Calculated properties

Calculations on triclinic sodium periodate (space group P-1) with GGA-PBE yield a volume of 22 Å³/atom. Experiment gives NaIO4 (I41/a) a volume of 14.18 Å³/atom (diffraction).
With r²SCAN, we obtain for monoclinic Li2CoRhS4 (space group C2/c) a volume of 15 Å³/atom.
Calculations on SiBr2 (space group R-3) with r2SCAN+D4 yield a volume of 34 Å³/atom. In experiments on SiBr2 (C2/c), the volume is 34.42 Å³/atom (250 K, diffraction).
With GGA-PBE, we obtain for rhombohedral Ti5B2C4 (space group R-3m) a volume of 10 Å³/atom.
Calculations on monoclinic CdNi2O3 (space group P2_1/m) with r2SCAN+U yield a volume of 10 Å³/atom.
With r²SCAN, we obtain for tetragonal BaFeNiSb2 (space group I-4m2) a volume of 24 Å³/atom.
Calculations on Cs2MnF6 (space group Fm-3m) with r2SCAN+U yield a volume of 20 Å³/atom.
Calculations on orthorhombic Sc2ZrCu2Si3 (space group Cmcm) with GGA-PBE yield a volume of 16 Å³/atom.
With r²SCAN, we obtain for orthorhombic Cs4P2O7 (space group Amm2) a volume of 22 Å³/atom.
Calculations on tetragonal ScFe2Si2 (space group I4/mmm) (nonmagnetic calculation) with r²SCAN yield a volume of 14 Å³/atom. In experiments on ScFe2Si2 (Pbcm), the volume is 13.44 Å³/atom (diffraction).
Calculations on monoclinic Rb3CrI5F (space group Pm) with r2SCAN+rVV10 yield a volume of 37 Å³/atom.
With r2SCAN+rVV10, we obtain for Th4SnI4 (space group Ibam) a volume of 36 Å³/atom.
With r²SCAN, we obtain for hexagonal HfReP (space group P-62m) a volume of 15 Å³/atom.
With r2SCAN+rVV10, we obtain for monoclinic Na2WReO6 (space group P2_1/c) a volume of 11 Å³/atom.
With r²SCAN, we obtain for tetragonal Rb7Ni2F11 (space group I4/mmm) a volume of 18 Å³/atom.
Calculations on Y2Ti5GaGe2 (space group I4/mmm) with GGA-PBE yield a volume of 19 Å³/atom.
With GGA-PBE, we obtain for orthorhombic Y3Co5 (space group Cmcm) a volume of 17 Å³/atom.
With r²SCAN, we obtain for hexagonal Mn2Be3Ge3 (space group P6_3/mcm) a volume of 13 Å³/atom.
With r²SCAN, we obtain for cubic RuRh7Ga8 (space group Pm-3m) a volume of 14 Å³/atom.
Calculations on orthorhombic AuP (space group Imma) with r²SCAN yield a volume of 23 Å³/atom.
With HSE, we obtain for cubic iron(III) fluoride (space group Pm-3m) a volume of 14 Å³/atom. Experiment gives FeF3 (R-3c) a volume of 12.98 Å³/atom (diffraction).
Calculations on AgRuF7 (space group P21) with r2SCAN+rVV10 yield a volume of 14 Å³/atom. In the lab, AgRuF7 (P21/c) shows a volume of 14.41 Å³/atom (diffraction).
Calculations on matlockite-type strontium fluorochloride (space group P4/nmm) with r²SCAN yield a volume of 20 Å³/atom. In experiments on it, the volume is 19.74 Å³/atom (diffraction).
With r²SCAN, we obtain for V2O3H(OH)2 (space group C2/m) a volume of 8 Å³/atom.
With r2SCAN+rVV10, we obtain for monoclinic Bi2Ni5O12 (space group C2/m) a volume of 11 Å³/atom.
Calculations on orthorhombic TlLuHgSe3 (space group Cmcm) with rev-vdW-DF2 yield a volume of 27 Å³/atom.
With r²SCAN, we obtain for cubic Mn2CuAl (space group Fm-3m) a volume of 14 Å³/atom.
Calculations on CdZrF6 (space group Fm-3m) with r²SCAN yield a volume of 19 Å³/atom.
Calculations on orthorhombic yttrium hafnate (space group Cmmm) with HSE yield a volume of 13 Å³/atom.
With r²SCAN, we obtain for tetragonal TaVC2 (space group I4_1/amd) a volume of 10 Å³/atom.
With GGA-PBE, we obtain for monoclinic Sr3H2Br4 (space group P2_1/m) (nonmagnetic calculation) a volume of 27 Å³/atom.
With HSE, we obtain for orthorhombic lanthanum tantalate (space group Cmc2_1) a volume of 14 Å³/atom. As measured, it has a volume of 13.63 Å³/atom (diffraction).